Ta2Ag [I4/mmm] by GGA-PBEsol (remark: doubtful: the cell is unstable against strain in DFT) → single-crystal elastic constant C11 321.6 GPa, single-crystal elastic constant C12 121.2 GPa, single-crystal elastic constant C13 122.3 GPa, single-crystal elastic constant C33 275.1 GPa, single-crystal elastic constant C44 72.92 GPa
CrMo3Ru2 [R-3m] by GGA-PBEsol → longitudinal sound velocity vl (polycrystalline) 6.331 km s⁻¹, aggregate shear-wave velocity VS 3.294 km s⁻¹, Debye temperature derived from elastic moduli 451.3 K
HfAuLi2 [F-43m] by vdW-DF3-opt2 → incompressibility 83 GPa
Zr2Ir [I4/mmm] by GGA-PBEsol (remark: without LO-TO splitting) → ω_max(Γ) 236 cm⁻¹
HfTiSn2C4 [P3m1], -3% biaxial strain in the (11-20) plane by r²SCAN → static dielectric constant κ 17
ScVO4 [Cmcm] by GGA-PBEsol → V/N 13 A^3/atom; vs experimental value: ScVO4 (I41/amd): volume 11.79 Å³/atom (296 K, diffraction)
Ba2Bi2O2Se3 [C2/m] by r²SCAN → ΔHf -1.7 eV atom⁻¹
Pt2SnSiS2 [P21] by OFR2 → mixing enthalpy with respect to Pca21 PtSiS and Pca21 PtSnS 43.27 meV per atom